Cr$_3$PbTbO$_7$ (Cmm2) was studied in PBE+U, where its volume equals 14.3 Å3/atom. Within DFT (PBEsol), ordered MgSe$_{0.25}$Te$_{0.75}$ (Pmm2) is found to have a volume of 31.4 Å3/atom. Within DFT (PBEsol), LuYSe2F2 (R-3m, no. 166) (-0.8% (0001) biaxial strain) is found to have a calculated electronic band gap of 1.69 eV. Within PBE+D3, ordered Si$_{0.5}$Ge$_{2.5}$N$_4$ (Pm) (+1.6% biaxial (001) strain at constant perpendicular cell length) is found to have a calculated minimum direct energy gap of 2.245 eV. Al$_2$LiNaSe$_4$ (P4/mmm) was studied in DFT-LDA, where its near-Fermi-level density of states (DOS, window half-width ≈ 0.2 eV) equals 0.377 states/eV per atom. A two-dimensional crystal of Pb$_5$CdO$_6$ was studied in DFT (PBE) (remark: doubtful), where its valence band maximum below the vacuum level equals 4.57 eV. Within HSE06@PBE, AlGa$_2$PAs$_2$ (P3m1) (biaxially strained by +0.75% in the (11$\bar{2}$0) plane) is found to have a calculated electronic band gap of 1.74 eV. Within HSE06 hybrid DFT, ScLaO$_3$ (P3m1) (at p = 4.5 GPa) is found to have a calculated electronic band gap of 5.16 eV. When ScLaO3 (Pnma) at ambient pressure is measured, the band gap is 6.0 eV (onset of optical conductivity). Mo2SeTe3 (P3m1) was studied in GW (G0W0 from PBE) (remark: doubtful), where its calculated electronic band gap equals 0.94 eV. Within r2SCAN meta-GGA, VTaN$_2$ (P3m1) (-3% strain along the [0001] axis, no transverse cell relaxation) is found to have an average nearest-neighbor distance of 1.992 Å, a minimum first-shell coordination distance d$_{min}$ of V of 1.911 Å and a largest V–ligand distance in the first coordination shell of 2.071 Å. CdLa$_2$S$_4$ (Fd$\bar{3}$m) was studied in DFT (PBE), where its formation energy per atom equals -1.66 eV per atom. Ag$_2$Cl$_3$ (R$\bar{3}$c) was studied in PET-OMAD-S (machine-learned potential), where its volume equals 21.8 Å3/atom.